Computed values

Crystal  Symmetry  Case  experimental value  Theory  Result
TiV$_2$N  P4/nmm  -  -  r²SCAN  a-axis lattice constant 3.026 Å; unit-cell parameter c 10.20 Å; ρ 5.825 g/cm^3; mean nearest-neighbor separation 2.120 Å; average distance between Ti and its 5 nearest neighbours 2.124 Å
MnFe$_3$Co$_3$  Fmm2  platinum substitutional on iron (site 1 of 3), 8.33% Pt doping  -  GGA-PBEsol  a-axis lattice constant 2.788 Å; b-axis lattice constant 3.993 Å; unit-cell parameter c 27.71 Å; average distance from the impurity site to the 8 nearest atoms 2.496 Å; ΔV$_{atom}$/V$_{atom}$ 1.676 %
Fe$_3$CoPd$_2$Ni$_6$  Pm  -  -  r²SCAN  a-axis lattice constant 5.120 Å; b-axis lattice constant 3.568 Å; unit-cell parameter c 8.060 Å
Mo$_5$Al  C2/m  -  -  r²SCAN  a-axis lattice constant 9.870 Å; b-axis lattice constant 3.148 Å; unit-cell parameter c 6.312 Å; ρ 9.068 g/cm^3; mean nearest-neighbor separation 2.686 Å; interaxial angle β in the conventional cell 108.9 deg
Cu2Sb-type manganese aluminum germanide  -  lead substitutional on germanium, 1/8 substitution  -  r²SCAN  a-axis lattice constant 3.908 Å; unit-cell parameter c 6.037 Å; average distance from the impurity site to the 9 nearest atoms 2.782 Å; ΔV$_{atom}$/V$_{atom}$ 3.595 %
Co$_4$Ni$_3$Cu$_3$  P3m1  aluminum substitutional on cobalt (site 3 of 4), 8.33% Al doping  -  GGA-PBEsol  a-axis lattice constant 2.468 Å; unit-cell parameter c 20.36 Å; average distance from the impurity site to the 12 nearest atoms 2.467 Å; ΔV$_{atom}$/V$_{atom}$ 0.566 %
Li$_2$VGeO$_5$  P4/nmm  bismuth substitutional on germanium, 1/4 substitution  -  r²SCAN  a-axis lattice constant 6.591 Å; unit-cell parameter c 4.598 Å; average distance from the impurity site to the 4 nearest atoms 2.221 Å; ΔV$_{atom}$/V$_{atom}$ 4.677 %
ordered Mg$_{0.4}$Zn$_{0.6}$Se$_{0.8}$Te$_{0.2}$  R3m  -  -  r²SCAN  a-axis lattice constant 4.140 Å; unit-cell parameter c 51.32 Å
ordered Sr$_{0.25}$Ca$_{0.75}$Mg  P4/mmm  zirconium substitutional on calcium (site 1 of 3), 16.7% Zr doping  -  r²SCAN  a-axis lattice constant 5.565 Å; unit-cell parameter c 8.082 Å; average distance from the impurity site to the 8 nearest atoms 3.110 Å; ΔV$_{atom}$/V$_{atom}$ -4.391 %
alpha-SnO  P4/nmm  Fe substituting for Sn, 1 in 16  -  r²SCAN+rVV10  a-axis lattice constant 3.789 Å; unit-cell parameter c 4.752 Å; average distance from the impurity site to the 4 nearest atoms 1.989 Å; ΔV$_{atom}$/V$_{atom}$ -0.359 %
CaMoO$_4$ (calcium molybdate)  I4$_1$/amd  -  CaMoO4 (I41/a): density = 4.35 g/cm³  HSE  a-axis lattice constant 7.377 Å; unit-cell parameter c 6.620 Å; ρ 3.688 g/cm^3; mean nearest-neighbor separation 1.858 Å; minimum atomic pair distance r$_{min}$ 1.753 Å
SiSbTe3  R-3  -  a = 7.167, c = 21.186 Å (single crystal, 293 K, single-crystal X-ray diffraction)  rev-vdW-DF2  a-axis lattice constant 7.235 Å; unit-cell parameter c 21.27 Å; ρ 5.503 g/cm^3; mean nearest-neighbor separation 2.618 Å; average distance from Te to the nearest atom 2.551 Å